DFT results

PBEsol+DMFT predicts that 1T-PdSe2 has a largest paramagnetic-state d-shell local moment at long times of 0.040 μ_B, a max. instantaneous d moment of 0.944 μ_B and a mass enhancement m*/m of 1.032.
rVV10 predicts that chlorothiazide form I (C7H6ClN3O4S2) (remark: doubtful: the cell isn't fully relaxed) has a V/N of 11.3 Å³/atom. In the lab, it shows a volume of 11.34 Å³/atom (130 K, diffraction).
rVV10 predicts that the niobium tin platinum telluride NbSnPtTe6 (R3) (ε_biax = +1% in the (0001) plane) has a V/N of 30.8 Å³/atom.
LDA gives ordered Cu2CdSi0.5Ge0.5S4 (Amm2) (constrained to the Cu4Zn2SiGeS8 lattice) a CBM effective mass of 0.18 m0.
LDA gives KAgGe2H6 (Pm) (remark: doubtful: it relaxed to a cell whose proportions differ from the given one's by over 8%) a formation energy from the elements of -0.02 eV/atom.
PET-OMat-S (machine-learned potential) predicts that the molybdenum arsenide MoAs2 (Cmc21) (ε_biax = -2% in the (001) plane) has a strain energy Es of 11.93 meV per atom and a ⟨σ∥⟩ (tension positive) of -5.768 GPa.
MACE-MPA-0 (machine-learned potential) gives CoPtNi3Al5 (I4mm) a VRH shear modulus G of 64.57 GPa, an E_Hill of 172.7 GPa, a maximum zone-centre vibrational frequency of the computational cell of 343.1 cm^-1, an energy relative to the P4mm ordering with 18% unlike pairs of 5.139 meV per atom, a Voigt-Reuss-Hill Poisson ratio ν_VRH of 0.338 and a longitudinal sound velocity vl (polycrystalline) of 5.910 km s⁻¹.
LDA+SOC predicts that SnGeTe3 (P-31m) (ε_biax = -2% in the (0001) plane) has a N(E) within ~0.2 eV of EF of 0.366 states/eV per atom.
r²SCAN gives the zirconium vanadium nickel germanide Zr2VNiGe2 (P-4m2) (remark: doubtful) a VRH shear modulus G of 78.56 GPa, an E_Hill of 200.0 GPa, an elastic stiffness c11 of 214.0 GPa, an elastic stiffness c12 of 118.5 GPa, an elastic stiffness c13 of 99.12 GPa and an elastic stiffness c33 of 260.1 GPa.
HSE06 predicts that CaIn intermetallic (Pm-3m) has a calculated bandgap of 0.00 eV.
GGA-PBEsol predicts that scheelite-type KTcO4 (I41/a) (ε_biax = +0.8% in the (001) plane) has a CBM effective mass of 2.58 m0.
r²SCAN gives UAg2Si2 (P4/nmm) a V/N of 19.1 Å³/atom.
GGA-PBEsol predicts that Ru5Rh intermetallic (C2/m) (ε_biax = +2.4% in the (001) plane) has a V/N of 13.8 Å³/atom.
HSE06 gives the yttrium niobium vanadium oxide Y2NbVO8 (I-4m2) ((110) in-plane biaxial strain of +1%, no out-of-plane cell relaxation) a calculated minimum vertical band gap of 4.989 eV, a strain energy Es of 2.371 meV per atom and a ⟨σ∥⟩ (tension positive) of 3.041 GPa.
HSE06 predicts that ordered Si1.5Ge0.5C3 (Cm) (uniaxially strained by +2.4% along [100], zero transverse strain) has a calculated minimum vertical band gap of 1.703 eV and a median of the optical transition energies of 7.878 eV.
r2SCAN+D3(BJ) gives Nb2CSe2 (R-3m) (+2% biaxial strain in the (0001) plane) a relative change in the (0001) interplanar spacing of -1.419 %.